{"compound": "CaRh2O4", "space_group": "P2/m", "system": "temperature: 300, grain: 20", "method": "Boltzmann equation in PET-MAD, on a structure that the potential relaxed and DFT didn't", "mean lattice thermal conductivity at 300 K by the Boltzmann equation in a learned potential [W/(m K)]": 25.28, "lattice thermal conductivity in its best direction at 300 K by the Boltzmann equation in a learned potential [W/(m K)]": 39.74, "lattice thermal conductivity in its worst direction at 300 K by the Boltzmann equation in a learned potential [W/(m K)]": 8.52, "ratio of the best direction's lattice thermal conductivity to the worst's at 300 K by the Boltzmann equation in a learned potential": 4.67, "mean lattice thermal conductivity with one isotope of each element at 300 K by the Boltzmann equation in a learned potential [W/(m K)]": 25.59, "mean width of the phonons, as a share of their frequency, at 300 K by the Boltzmann equation in a learned potential [%]": 0.7}
{"compound": "Hf5N4Se4", "space_group": "P2/m", "system": "temperature: 300", "method": "Boltzmann equation in PET-MAD, on a structure that the potential relaxed and DFT didn't", "mean lattice thermal conductivity at 300 K by the Boltzmann equation in a learned potential [W/(m K)]": 5.25, "lattice thermal conductivity in its best direction at 300 K by the Boltzmann equation in a learned potential [W/(m K)]": 7.75, "lattice thermal conductivity in its worst direction at 300 K by the Boltzmann equation in a learned potential [W/(m K)]": 2.37, "ratio of the best direction's lattice thermal conductivity to the worst's at 300 K by the Boltzmann equation in a learned potential": 3.27, "mean lattice thermal conductivity with one isotope of each element at 300 K by the Boltzmann equation in a learned potential [W/(m K)]": 5.34, "mean width of the phonons, as a share of their frequency, at 300 K by the Boltzmann equation in a learned potential [%]": 1.2}
{"compound": "MgTeO4", "space_group": "Cmmm", "system": "temperature: 300", "method": "Boltzmann equation in PET-MAD (on a structure that the potential relaxed and DFT didn't)", "mean lattice thermal conductivity at 300 K by the Boltzmann equation in a learned potential [W/(m K)]": 28.80, "lattice thermal conductivity in its best direction at 300 K by the Boltzmann equation in a learned potential [W/(m K)]": 48.10, "lattice thermal conductivity in its worst direction at 300 K by the Boltzmann equation in a learned potential [W/(m K)]": 10.8, "ratio of the best direction's lattice thermal conductivity to the worst's at 300 K by the Boltzmann equation in a learned potential": 4.43, "mean lattice thermal conductivity with one isotope of each element at 300 K by the Boltzmann equation in a learned potential [W/(m K)]": 29.70, "mean width of the phonons, as a share of their frequency, at 300 K by the Boltzmann equation in a learned potential [%]": 1.1}
{"compound": "SrZn2As2", "space_group": "P-3m1", "system": "temperature: 300, grain: 50", "method": "Boltzmann equation in PET-MAD, on a structure that the potential relaxed and DFT didn't", "mean lattice thermal conductivity at 300 K by the Boltzmann equation in a learned potential [W/(m K)]": 4.71, "lattice thermal conductivity in its best direction at 300 K by the Boltzmann equation in a learned potential [W/(m K)]": 5.23, "lattice thermal conductivity in its worst direction at 300 K by the Boltzmann equation in a learned potential [W/(m K)]": 3.68, "ratio of the best direction's lattice thermal conductivity to the worst's at 300 K by the Boltzmann equation in a learned potential": 1.42, "mean lattice thermal conductivity with one isotope of each element at 300 K by the Boltzmann equation in a learned potential [W/(m K)]": 4.75, "mean width of the phonons, as a share of their frequency, at 300 K by the Boltzmann equation in a learned potential [%]": 2.4}
{"compound": "CdSrNa2As2", "space_group": "Pmc21", "system": "temperature: 300", "method": "Boltzmann equation in PET-MAD, on a structure that the potential relaxed and DFT didn't", "mean lattice thermal conductivity at 300 K by the Boltzmann equation in a learned potential [W/(m K)]": 0.89, "lattice thermal conductivity in its best direction at 300 K by the Boltzmann equation in a learned potential [W/(m K)]": 1.13, "lattice thermal conductivity in its worst direction at 300 K by the Boltzmann equation in a learned potential [W/(m K)]": 0.63, "ratio of the best direction's lattice thermal conductivity to the worst's at 300 K by the Boltzmann equation in a learned potential": 1.80, "mean lattice thermal conductivity with one isotope of each element at 300 K by the Boltzmann equation in a learned potential [W/(m K)]": 0.89, "mean width of the phonons, as a share of their frequency, at 300 K by the Boltzmann equation in a learned potential [%]": 3.5}
{"compound": "Ba2As3P4I", "space_group": "P21/m", "system": "temperature: 300", "method": "Boltzmann equation in PET-MAD, on a structure that the potential relaxed and DFT didn't", "mean lattice thermal conductivity at 300 K by the Boltzmann equation in a learned potential [W/(m K)]": 0.70, "lattice thermal conductivity in its best direction at 300 K by the Boltzmann equation in a learned potential [W/(m K)]": 0.75, "lattice thermal conductivity in its worst direction at 300 K by the Boltzmann equation in a learned potential [W/(m K)]": 0.61, "ratio of the best direction's lattice thermal conductivity to the worst's at 300 K by the Boltzmann equation in a learned potential": 1.23, "mean lattice thermal conductivity with one isotope of each element at 300 K by the Boltzmann equation in a learned potential [W/(m K)]": 0.70, "mean width of the phonons, as a share of their frequency, at 300 K by the Boltzmann equation in a learned potential [%]": 2.4}
{"compound": "TiAg2Cs2S4", "space_group": "P42/mcm", "system": "temperature: 300", "method": "Boltzmann equation in PET-MAD, on a structure that the potential relaxed and DFT didn't", "mean lattice thermal conductivity at 300 K by the Boltzmann equation in a learned potential [W/(m K)]": 0.94, "lattice thermal conductivity in its best direction at 300 K by the Boltzmann equation in a learned potential [W/(m K)]": 1.06, "lattice thermal conductivity in its worst direction at 300 K by the Boltzmann equation in a learned potential [W/(m K)]": 0.70, "ratio of the best direction's lattice thermal conductivity to the worst's at 300 K by the Boltzmann equation in a learned potential": 1.51, "mean lattice thermal conductivity with one isotope of each element at 300 K by the Boltzmann equation in a learned potential [W/(m K)]": 0.95, "mean width of the phonons, as a share of their frequency, at 300 K by the Boltzmann equation in a learned potential [%]": 3.9}
{"compound": "VCu2LiS4", "space_group": "P-42m", "system": "temperature: 300", "method": "Boltzmann equation in PET-OMat (on a structure that the potential relaxed and DFT didn't)", "mean lattice thermal conductivity at 300 K by the Boltzmann equation in a learned potential [W/(m K)]": 6.60, "lattice thermal conductivity in its best direction at 300 K by the Boltzmann equation in a learned potential [W/(m K)]": 8.50, "lattice thermal conductivity in its worst direction at 300 K by the Boltzmann equation in a learned potential [W/(m K)]": 2.60, "ratio of the best direction's lattice thermal conductivity to the worst's at 300 K by the Boltzmann equation in a learned potential": 3.28, "mean lattice thermal conductivity with one isotope of each element at 300 K by the Boltzmann equation in a learned potential [W/(m K)]": 6.60, "mean width of the phonons, as a share of their frequency, at 300 K by the Boltzmann equation in a learned potential [%]": 2.3}
{"compound": "arsenopyrite-type RuSbTe", "system": "temperature: 300", "method": "Boltzmann equation in PET-MAD, on a structure that the potential relaxed and DFT didn't", "mean lattice thermal conductivity at 300 K by the Boltzmann equation in a learned potential [W/(m K)]": 18.35, "lattice thermal conductivity in its best direction at 300 K by the Boltzmann equation in a learned potential [W/(m K)]": 19.18, "lattice thermal conductivity in its worst direction at 300 K by the Boltzmann equation in a learned potential [W/(m K)]": 17.13, "ratio of the best direction's lattice thermal conductivity to the worst's at 300 K by the Boltzmann equation in a learned potential": 1.12, "mean lattice thermal conductivity with one isotope of each element at 300 K by the Boltzmann equation in a learned potential [W/(m K)]": 19.31, "mean width of the phonons, as a share of their frequency, at 300 K by the Boltzmann equation in a learned potential [%]": 0.3}
{"compound": "ZnSiN2", "space_group": "I-42d", "system": "temperature: 300, grain: 20", "method": "Boltzmann equation in PET-MAD, on a structure that the potential relaxed and DFT didn't", "mean lattice thermal conductivity at 300 K by the Boltzmann equation in a learned potential [W/(m K)]": 52.01, "lattice thermal conductivity in its best direction at 300 K by the Boltzmann equation in a learned potential [W/(m K)]": 52.69, "lattice thermal conductivity in its worst direction at 300 K by the Boltzmann equation in a learned potential [W/(m K)]": 51.67, "ratio of the best direction's lattice thermal conductivity to the worst's at 300 K by the Boltzmann equation in a learned potential": 1.02, "mean lattice thermal conductivity with one isotope of each element at 300 K by the Boltzmann equation in a learned potential [W/(m K)]": 54.76, "mean width of the phonons, as a share of their frequency, at 300 K by the Boltzmann equation in a learned potential [%]": 0.7}
{"compound": "arsenopyrite-type FeAsSe", "system": "temperature: 300", "method": "Boltzmann equation in PET-MAD, on a structure that the potential relaxed and DFT didn't", "mean lattice thermal conductivity at 300 K by the Boltzmann equation in a learned potential [W/(m K)]": 24.24, "lattice thermal conductivity in its best direction at 300 K by the Boltzmann equation in a learned potential [W/(m K)]": 26.09, "lattice thermal conductivity in its worst direction at 300 K by the Boltzmann equation in a learned potential [W/(m K)]": 20.74, "ratio of the best direction's lattice thermal conductivity to the worst's at 300 K by the Boltzmann equation in a learned potential": 1.26, "mean lattice thermal conductivity with one isotope of each element at 300 K by the Boltzmann equation in a learned potential [W/(m K)]": 26.54, "mean width of the phonons, as a share of their frequency, at 300 K by the Boltzmann equation in a learned potential [%]": 0.3}
{"compound": "Ga2GeS5", "space_group": "Imm2", "system": "temperature: 300", "method": "Boltzmann equation in PET-MAD, on a structure that the potential relaxed and DFT didn't", "mean lattice thermal conductivity at 300 K by the Boltzmann equation in a learned potential [W/(m K)]": 11.09, "lattice thermal conductivity in its best direction at 300 K by the Boltzmann equation in a learned potential [W/(m K)]": 22.25, "lattice thermal conductivity in its worst direction at 300 K by the Boltzmann equation in a learned potential [W/(m K)]": 4.72, "ratio of the best direction's lattice thermal conductivity to the worst's at 300 K by the Boltzmann equation in a learned potential": 4.71, "mean lattice thermal conductivity with one isotope of each element at 300 K by the Boltzmann equation in a learned potential [W/(m K)]": 11.49, "mean width of the phonons, as a share of their frequency, at 300 K by the Boltzmann equation in a learned potential [%]": 0.9}
{"compound": "V2ZrHgO8", "space_group": "I-4", "system": "temperature: 300", "method": "Boltzmann equation in PET-OMat (on a structure that the potential relaxed and DFT didn't)", "mean lattice thermal conductivity at 300 K by the Boltzmann equation in a learned potential [W/(m K)]": 2.00, "lattice thermal conductivity in its best direction at 300 K by the Boltzmann equation in a learned potential [W/(m K)]": 2.30, "lattice thermal conductivity in its worst direction at 300 K by the Boltzmann equation in a learned potential [W/(m K)]": 1.50, "ratio of the best direction's lattice thermal conductivity to the worst's at 300 K by the Boltzmann equation in a learned potential": 1.56, "mean lattice thermal conductivity with one isotope of each element at 300 K by the Boltzmann equation in a learned potential [W/(m K)]": 2.00, "mean width of the phonons, as a share of their frequency, at 300 K by the Boltzmann equation in a learned potential [%]": 4.9}
{"compound": "Co2CuNaO4", "space_group": "P-3m1", "system": "temperature: 300", "method": "Boltzmann equation in PET-MAD (on a structure that the potential relaxed and DFT didn't)", "mean lattice thermal conductivity at 300 K by the Boltzmann equation in a learned potential [W/(m K)]": 47.70, "lattice thermal conductivity in its best direction at 300 K by the Boltzmann equation in a learned potential [W/(m K)]": 63.90, "lattice thermal conductivity in its worst direction at 300 K by the Boltzmann equation in a learned potential [W/(m K)]": 15.3, "ratio of the best direction's lattice thermal conductivity to the worst's at 300 K by the Boltzmann equation in a learned potential": 4.17, "mean lattice thermal conductivity with one isotope of each element at 300 K by the Boltzmann equation in a learned potential [W/(m K)]": 48.70, "mean width of the phonons, as a share of their frequency, at 300 K by the Boltzmann equation in a learned potential [%]": 0.6}
{"compound": "RaB2S4", "space_group": "I4/m", "system": "temperature: 300", "method": "Boltzmann equation in PET-MAD, on a structure that the potential relaxed and DFT didn't", "mean lattice thermal conductivity at 300 K by the Boltzmann equation in a learned potential [W/(m K)]": 3.75, "lattice thermal conductivity in its best direction at 300 K by the Boltzmann equation in a learned potential [W/(m K)]": 9.54, "lattice thermal conductivity in its worst direction at 300 K by the Boltzmann equation in a learned potential [W/(m K)]": 0.86, "ratio of the best direction's lattice thermal conductivity to the worst's at 300 K by the Boltzmann equation in a learned potential": 11.08, "mean lattice thermal conductivity with one isotope of each element at 300 K by the Boltzmann equation in a learned potential [W/(m K)]": 3.88, "mean width of the phonons, as a share of their frequency, at 300 K by the Boltzmann equation in a learned potential [%]": 5.0}
{"compound": "AgInSnS4", "space_group": "Imma", "system": "temperature: 300", "method": "Boltzmann equation in PET-MAD, on a structure that the potential relaxed and DFT didn't", "mean lattice thermal conductivity at 300 K by the Boltzmann equation in a learned potential [W/(m K)]": 1.18, "lattice thermal conductivity in its best direction at 300 K by the Boltzmann equation in a learned potential [W/(m K)]": 1.36, "lattice thermal conductivity in its worst direction at 300 K by the Boltzmann equation in a learned potential [W/(m K)]": 0.98, "ratio of the best direction's lattice thermal conductivity to the worst's at 300 K by the Boltzmann equation in a learned potential": 1.38, "mean lattice thermal conductivity with one isotope of each element at 300 K by the Boltzmann equation in a learned potential [W/(m K)]": 1.18, "mean width of the phonons, as a share of their frequency, at 300 K by the Boltzmann equation in a learned potential [%]": 4.3}
{"compound": "yttrium phosphate", "space_group": "I41/amd", "system": "temperature: 300, grain: 20", "method": "Boltzmann equation in PET-MAD, on a structure that the potential relaxed and DFT didn't", "mean lattice thermal conductivity at 300 K by the Boltzmann equation in a learned potential [W/(m K)]": 16.61, "lattice thermal conductivity in its best direction at 300 K by the Boltzmann equation in a learned potential [W/(m K)]": 24.36, "lattice thermal conductivity in its worst direction at 300 K by the Boltzmann equation in a learned potential [W/(m K)]": 12.74, "ratio of the best direction's lattice thermal conductivity to the worst's at 300 K by the Boltzmann equation in a learned potential": 1.91, "mean lattice thermal conductivity with one isotope of each element at 300 K by the Boltzmann equation in a learned potential [W/(m K)]": 16.65, "mean width of the phonons, as a share of their frequency, at 300 K by the Boltzmann equation in a learned potential [%]": 1.0, "experiment": "thermal conductivity 12.02 W/(m K) (polycrystal, 98% dense, 293 K, from thermal diffusivity and specific heat)"}
{"compound": "CdBaCs2Sb2", "space_group": "Pmc21", "system": "temperature: 300", "method": "Boltzmann equation in PET-MAD, on a structure that the potential relaxed and DFT didn't", "mean lattice thermal conductivity at 300 K by the Boltzmann equation in a learned potential [W/(m K)]": 0.33, "lattice thermal conductivity in its best direction at 300 K by the Boltzmann equation in a learned potential [W/(m K)]": 0.45, "lattice thermal conductivity in its worst direction at 300 K by the Boltzmann equation in a learned potential [W/(m K)]": 0.23, "ratio of the best direction's lattice thermal conductivity to the worst's at 300 K by the Boltzmann equation in a learned potential": 1.95, "mean lattice thermal conductivity with one isotope of each element at 300 K by the Boltzmann equation in a learned potential [W/(m K)]": 0.33, "mean width of the phonons, as a share of their frequency, at 300 K by the Boltzmann equation in a learned potential [%]": 7.8}
{"compound": "ordered Cs0.75Na0.25Ge", "space_group": "Cmcm", "system": "temperature: 300", "method": "Boltzmann equation in PET-MAD, on a structure that the potential relaxed and DFT didn't", "mean lattice thermal conductivity at 300 K by the Boltzmann equation in a learned potential [W/(m K)]": 0.41, "lattice thermal conductivity in its best direction at 300 K by the Boltzmann equation in a learned potential [W/(m K)]": 0.46, "lattice thermal conductivity in its worst direction at 300 K by the Boltzmann equation in a learned potential [W/(m K)]": 0.38, "ratio of the best direction's lattice thermal conductivity to the worst's at 300 K by the Boltzmann equation in a learned potential": 1.20, "mean lattice thermal conductivity with one isotope of each element at 300 K by the Boltzmann equation in a learned potential [W/(m K)]": 0.41, "mean width of the phonons, as a share of their frequency, at 300 K by the Boltzmann equation in a learned potential [%]": 4.6}
{"compound": "WZnN2", "space_group": "P63/mmc", "system": "temperature: 300", "method": "Boltzmann equation in PET-MAD, on a structure that the potential relaxed and DFT didn't", "mean lattice thermal conductivity at 300 K by the Boltzmann equation in a learned potential [W/(m K)]": 27.16, "lattice thermal conductivity in its best direction at 300 K by the Boltzmann equation in a learned potential [W/(m K)]": 36.07, "lattice thermal conductivity in its worst direction at 300 K by the Boltzmann equation in a learned potential [W/(m K)]": 9.34, "ratio of the best direction's lattice thermal conductivity to the worst's at 300 K by the Boltzmann equation in a learned potential": 3.86, "mean lattice thermal conductivity with one isotope of each element at 300 K by the Boltzmann equation in a learned potential [W/(m K)]": 30.78, "mean width of the phonons, as a share of their frequency, at 300 K by the Boltzmann equation in a learned potential [%]": 0.8}
{"compound": "Li4BN5", "space_group": "P4/mmm", "system": "temperature: 300", "method": "Boltzmann equation in PET-MAD (on a structure that the potential relaxed and DFT didn't)", "mean lattice thermal conductivity at 300 K by the Boltzmann equation in a learned potential [W/(m K)]": 4.70, "lattice thermal conductivity in its best direction at 300 K by the Boltzmann equation in a learned potential [W/(m K)]": 5.30, "lattice thermal conductivity in its worst direction at 300 K by the Boltzmann equation in a learned potential [W/(m K)]": 3.60, "ratio of the best direction's lattice thermal conductivity to the worst's at 300 K by the Boltzmann equation in a learned potential": 1.48, "mean lattice thermal conductivity with one isotope of each element at 300 K by the Boltzmann equation in a learned potential [W/(m K)]": 4.80, "mean width of the phonons, as a share of their frequency, at 300 K by the Boltzmann equation in a learned potential [%]": 5.5}
{"compound": "ordered Ba0.5Ca0.5As", "space_group": "P-6m2", "system": "temperature: 300", "method": "Boltzmann equation in PET-MAD, on a structure that the potential relaxed and DFT didn't", "mean lattice thermal conductivity at 300 K by the Boltzmann equation in a learned potential [W/(m K)]": 3.95, "lattice thermal conductivity in its best direction at 300 K by the Boltzmann equation in a learned potential [W/(m K)]": 4.21, "lattice thermal conductivity in its worst direction at 300 K by the Boltzmann equation in a learned potential [W/(m K)]": 3.45, "ratio of the best direction's lattice thermal conductivity to the worst's at 300 K by the Boltzmann equation in a learned potential": 1.22, "mean lattice thermal conductivity with one isotope of each element at 300 K by the Boltzmann equation in a learned potential [W/(m K)]": 3.97, "mean width of the phonons, as a share of their frequency, at 300 K by the Boltzmann equation in a learned potential [%]": 2.3}
{"compound": "ThLi2Sb2", "space_group": "P-3m1", "system": "temperature: 300, grain: 50", "method": "Boltzmann equation in PET-MAD, on a structure that the potential relaxed and DFT didn't", "mean lattice thermal conductivity at 300 K by the Boltzmann equation in a learned potential [W/(m K)]": 5.93, "lattice thermal conductivity in its best direction at 300 K by the Boltzmann equation in a learned potential [W/(m K)]": 6.92, "lattice thermal conductivity in its worst direction at 300 K by the Boltzmann equation in a learned potential [W/(m K)]": 3.93, "ratio of the best direction's lattice thermal conductivity to the worst's at 300 K by the Boltzmann equation in a learned potential": 1.76, "mean lattice thermal conductivity with one isotope of each element at 300 K by the Boltzmann equation in a learned potential [W/(m K)]": 6.00, "mean width of the phonons, as a share of their frequency, at 300 K by the Boltzmann equation in a learned potential [%]": 0.8}
{"compound": "NiNa2O3", "space_group": "C2/m", "system": "temperature: 300", "method": "Boltzmann equation in PET-MAD, on a structure that the potential relaxed and DFT didn't", "mean lattice thermal conductivity at 300 K by the Boltzmann equation in a learned potential [W/(m K)]": 9.41, "lattice thermal conductivity in its best direction at 300 K by the Boltzmann equation in a learned potential [W/(m K)]": 12.21, "lattice thermal conductivity in its worst direction at 300 K by the Boltzmann equation in a learned potential [W/(m K)]": 6.89, "ratio of the best direction's lattice thermal conductivity to the worst's at 300 K by the Boltzmann equation in a learned potential": 1.77, "mean lattice thermal conductivity with one isotope of each element at 300 K by the Boltzmann equation in a learned potential [W/(m K)]": 9.47, "mean width of the phonons, as a share of their frequency, at 300 K by the Boltzmann equation in a learned potential [%]": 1.3}